Compound; Space group; System; Theory; Remark; Result; measured
alpha-Ta₂C; P3̄m1, #164; biaxial ε_∥ = +3%, (112̄0) plane; hybrid DFT (HSE06); -; density of states within about 0.2 eV of the Fermi energy 0.154 states/eV per atom; -
SrAg2SeTe; P3m1; -1.5% biaxial strain in the (10-10) plane; rev-vdW-DF2; -; mean atomic volume 27.0 Å3/atom; -
Pd₄AuCuSn₂; Pmmm, #47; -; DFT (LDA); without LO-TO splitting; highest phonon wavenumber at q = 0 (without LO–TO splitting) 205 cm⁻¹; -
K4F3Br; Pmmm; -; hybrid DFT (HSE06); -; "density 2.496 g/cm3; mean nearest-neighbour distance 2.753 Å; lattice parameter along the a axis 3.981 Å; b lattice parameter 5.975 Å; unit-cell edge length c 8.204 Å; average distance from the K site to the atoms in its nearest-neighbour shell 2.831 Å"; -
Ba₄O₃; R3̄m, #166; -; DFT (PBEsol); -; density of states within about 0.2 eV of the Fermi energy 0.371 states/eV per atom; -
HgB2C8N8; P-3m1; at 1 GPa; r²SCAN+rVV10; -; m_e* 1.24 m₀; -
CdZrCu₄; F4̄3m, #216; -; BLYP; -; density of states within about 0.2 eV of the Fermi energy 0.292 states/eV per atom; -
CaPb₂O₅; P1̄, #2; -; DFT (r2SCAN); -; E_f -1.59 eV per atom; -
VSn2S3Te2Se; Cm; -; rev-vdW-DF2; -; "spin polarisation in the vicinity of the Fermi level 46.94 %; largest on-site spin moment 1.068 μ_B"; -
TaMo2Pt2Al4; C222; at 4 GPa; DFT (LDA); -; calculated electronic band gap 0.00 eV; -
BaScO6I; P312; -; hybrid DFT (HSE06); -; m_e* 0.65 m₀; -
TiGe₂SiO₈; Cmmm, #65; at the lattice parameters of SnGe₂SiO₈; DFT (r2SCAN); -; calculated lowest direct bandgap 2.079 eV; -
Rh₄NiCu; P3m1, #156; uniaxial strain ε = -2.4% along [0001]; WC; -; "density of states within about 0.2 eV of the Fermi energy 1.502 states/eV per atom; spin polarisation in the vicinity of the Fermi level -1.98 %; largest on-site spin moment 0.691 μ_B"; -
In₅AlP₄Bi₂; P3m1, #156; -; rVV10; -; density of states within about 0.4 eV of the Fermi energy 0.209 states/eV per atom; -
Ba₂CoHgO₄; P2/m, #10; -; DFT (r2SCAN); -; net magnetization 0.38 μB per atom; -
Cu₃In₂Sn; Amm2, #38; -; DFT (PBEsol); -; E_f 0.12 eV per atom; -
Sr₂AgPd₃Al₄; P4̄m2, #115; -; hybrid DFT (HSE06); -; calculated electronic band gap 0.00 eV; -
CrIr2; C2/m; -; DFT (LDA); -; calculated electronic band gap 0.00 eV; -
CoNi₂Pb; P4/mmm, #123; -; vdW-DF-C09; -; "density of states within about 0.2 eV of the Fermi energy 1.101 states/eV per atom; mean Fermi speed 1.573 10⁵ m/s; spin polarisation in the vicinity of the Fermi level -75.27 %; largest on-site spin moment 0.847 μ_B"; -
1T-VTe2; P-3m1; +1% uniaxial strain along [0001]; TM; -; "density of states within about 0.2 eV of the Fermi energy 0.743 states/eV per atom; mean Fermi speed 2.330 10⁵ m/s; spin polarisation in the vicinity of the Fermi level 49.15 %; largest on-site spin moment 1.170 μ_B"; -
Nb₆AlSnC₂; Fm3̄m, #225; -; DFT (r2SCAN); -; "density 7.491 g/cm3; mean nearest-neighbour distance 2.339 Å; lattice parameter along the a axis 8.639 Å; mean distance between the niobium site and the 2 closest atoms 2.160 Å"; -
RaCrF₆; R3̄m, #166; -; DFT (PBEsol); -; mean atomic volume 14.4 Å3/atom; -
Ga₃B₄N₄P₃; R3m, #160; pressure: 4.5 GPa; SCAN+rVV10; -; density of states within about 0.4 eV of the Fermi energy 0.092 states/eV per atom; -
MoCoNi₂Si₅; Imm2, #44; biaxial ε_∥ = +1%, (100) plane; DFT (PBEsol); -; "density of states within about 0.2 eV of the Fermi energy 0.563 states/eV per atom; strain energy E_s 2.583 meV per atom; direction-averaged in-plane stress σ_ip (positive for tension) 3.180 GPa"; -
Ge2SeTe; -; sheet; DFT (LDA); doubtful; E_vac − E_CBM 3.76 eV; -
Al₈Pb; I4/mmm, #139; -; DFT (r2SCAN); -; "density 4.369 g/cm3; mean nearest-neighbour distance 2.786 Å; lattice parameter along the a axis 8.947 Å; unit-cell edge length c 4.017 Å; mean distance between the lead site and the 12 closest atoms 3.039 Å"; -
Ti2PdAgGa4; Amm2; -; DFT (PBEsol); -; mean atomic volume 15.8 Å3/atom; -
monoclinic InTaO₄; -; biaxial ε_∥ = +1%, (010) plane; CHGNet 0.3.0+D3(BJ) (machine-learned potential); -; mean atomic volume 12.4 Å3/atom; unstrained InTaO4 (P2/c): volume 11.98 Å³/atom (diffraction)
Pb₄GaTaO₈; Cmmm, #65; -; DFT (LDA); -; m_e* 0.34 m₀; -
ZrMoSi₂C₄; P3m1, #156; -; HISS; -; density of states within about 0.2 eV of the Fermi energy 0.134 states/eV per atom; -
LuCuNiGe₂; I4̄m2, #119; -; DFT (LDA); -; density of states within about 0.2 eV of the Fermi energy 0.373 states/eV per atom; -
RuAu5; C2/m; -; DFT (r2SCAN); -; "density 17.81 g/cm3; lattice angle β of the conventional cell 103.9 deg; mean distance between the ruthenium site and the 12 closest atoms 2.845 Å"; -